Calculated properties

When Cd₄Zn₂SSe₅ (P3m1, no. 156) is calculated with r²SCAN, the average volume per atom is 26.2 A^3/atom.

We ran DFT-LDA on KMgCuSe2 (P2/c) (at 4 GPa) and found that its average volume per atom is 21.2 A^3/atom.

When LaTiSiGe₂ (I4̄m2, no. 119) is calculated with r²SCAN, the average volume per atom is 20.1 A^3/atom.

When Al₅N₂Sb₃ (Imm2, no. 44) is calculated with WC, the average volume per atom is 19.7 A^3/atom.

When Ga₅AlAs₆ (P31m, no. 157) is calculated with r²SCAN, the average volume per atom is 22.8 A^3/atom.

We ran MS0 on TiCu₂Ga (P6₃/mmc, no. 194) and found that its average volume per atom is 13.6 A^3/atom.

When TaTiMo10 (P-1) is calculated with EAM (force field), the average volume per atom is 15.9 A^3/atom.

We ran HSE on La₂Rh₄ZnGe₃ (P4̄m2, no. 115) and found that its average volume per atom is 18.4 A^3/atom.

When dhcp Pd (P63/mmc) (+0.8% uniaxial strain along [11-20]) is calculated with GGA-PBEsol, the average volume per atom is 14.6 A^3/atom. Experiment gives unstrained Pd (Fm-3m) a volume of 14.71 Å³/atom (diffraction).

When TaNbRh₄Al₆ (I4/mmm, no. 139) is calculated with PET-OMat-S (machine-learned potential), the average volume per atom is 14.6 A^3/atom.

When LaGa₄ (I4/mmm, no. 139) is calculated with GGA-PBEsol, the average volume per atom is 19.9 A^3/atom.

When Ba2CoAgC (P4/mmm) (at 6 GPa) is calculated with MACE-MPA-0 (machine-learned potential), the average volume per atom is 22.8 A^3/atom.

We ran AM05 on AgAl (P4₂/mmc, no. 131) and found that its average volume per atom is 16.1 A^3/atom. When AgAl (R-3m) is measured, the volume is 17.18 Å³/atom (diffraction).

When wurtzite GaN (P63mc) is calculated with PET-OMat-S (machine-learned potential), the average volume per atom is 11.8 A^3/atom. In the lab, it shows a volume of 11.52 Å³/atom (diffraction).

We ran SCAN+rVV10 on calcite CaCO₃ and found that its average volume per atom is 12.2 A^3/atom. When it is measured, the volume is 12.22 Å³/atom (diffraction).

We ran HSE on GaBAs₂ (R3m, no. 160) and found that its average volume per atom is 18.1 A^3/atom.

We ran MACE-MPA-0 (machine-learned potential) on CsRbH₂Se₂ (P1, no. 1) (remark: doubtful: it relaxed to a cell whose proportions differ from the given one's by over 8%) and found that its average volume per atom is 31.4 A^3/atom.

We ran SevenNet-l3i5+D3(BJ) (machine-learned potential) on RbGaH₄ (F4̄3m, no. 216) ((111) biaxial strain, ε = +1%) and found that its average volume per atom is 17.1 A^3/atom.

We ran HSE on CaZnO₂ (Cmcm, no. 63) and found that its average volume per atom is 12.5 A^3/atom.

When L12 Pt₃In (Pm3̄m, no. 221) (under uniaxial strain of +3.6% in the [001] direction) is calculated with r2SCAN+SOC, the average volume per atom is 16.3 A^3/atom. Experiment gives unstrained Pt3In (Pm-3m) a volume of 15.86 Å³/atom (diffraction).

When LaNiGe (P-6m2) is calculated with r²SCAN, the average volume per atom is 21.3 A^3/atom.

When BaTiAs₂S₈ (P3̄, no. 147) is calculated with r²SCAN, the average volume per atom is 23.3 A^3/atom.

We ran PET-OMat-S+D3(BJ) (machine-learned potential) on KNaPb₂Br₆ (R3, no. 146) (under uniaxial strain of +1.6% in the [11̄00] direction) and found that its average volume per atom is 35.4 A^3/atom.

When LiHTe (Ama2, no. 40) is calculated with r²SCAN, the average volume per atom is 23.5 A^3/atom.